* tetragonal SeTl: optB86b-vdW V/N 28.5 A^3/atom [measured: volume 28.02 Å³/atom (diffraction)]
* zircon-type BiO₄V: PBEsol, Reuss's bound, as under hydrostatic pressure incompressibility 117 GPa [measured: BiO4V (C2/c): bulk modulus 150 GPa]
* columbite-(Mn) (MnNb₂O₆): HSE06 calculated min. direct gap 3.88 eV
* USi3 [Pm-3m]: HSE06 μ_spin(U) 1.42 Bohr magnetons
* orthorhombic CaN₂Si [Pbca]: HSE06 calculated band gap 4.82 eV [measured: optical gap 4.5 eV (at an unstated temperature, by diffuse reflectance)]
* A15 IrNb₃: r2SCAN+D3 V/N 16.8 A^3/atom [measured: volume 16.92 Å³/atom (diffraction)]
* OZn: r2SCAN total (electronic + ionic) dielectric constant 9.1 [measured: static permittivity 9 (wurtzite)]
* rhombohedral BiS₂Tl [R3̄m]: HSE06, corrected for spin-orbit coupling calculated min. direct gap 0.42 eV [measured: band gap 0.4 eV]